When β-GaO(OH) (space group Pmn21) is calculated with r²SCAN, the theoretical band gap is 4.09 eV. Experiment gives GaO(OH) (Pnma) a band gap of 5.27 eV (film).
When antifluorite Li2O (ion: Li, by: vacancy, directions: 1) is calculated with r2SCAN (on a learned potential's structures, which DFT didn't relax again where its forces were small, with any size correction from that potential's own relaxations), the migration barrier for Li by vacancies along the easiest path is 0.26 eV.
We ran r2SCANh on Rb2Sr2W2O9 (space group P-3m1) and found that its formation energy is -2.62 eV per atom.
When Tl3LuO4 (space group P3m1) is calculated with HSE06+D3, the magnetic moment is 0.00 μB per atom.
When SrEuBe2Si2 (space group P-3m1) is calculated with r²SCAN, the bulk modulus is 63 GPa.
When Ti2TaB6 (space group P6/mmm) is calculated with PBE, the bulk modulus is 272 GPa.
We ran r²SCAN on CeAu4Ga2 (space group I4/mmm) (remark: the magnetic order is undecided) and found that its magnetic moment is 0.15 μB per atom.
We ran HSE06 on Ca4MgHgP4 (space group Cm) and found that its magnetic moment is 0.00 μB per atom.
When Sr5Cr3Ru3O17 (space group Cm) is calculated with r²SCAN, the largest atomic moment is 2.12 μB and the magnetisation is 0.00 T.
We ran r2SCAN+U on BaCo2O4 (space group Ima2) and found that its density is 4.97 g/cm³.
We ran r²SCAN on HfRhAs (space group Pnma) and found that its bulk modulus is 196 GPa.
We ran r²SCAN on W3Al4Ge2 (space group C2) and found that its formation energy is -0.09 eV per atom.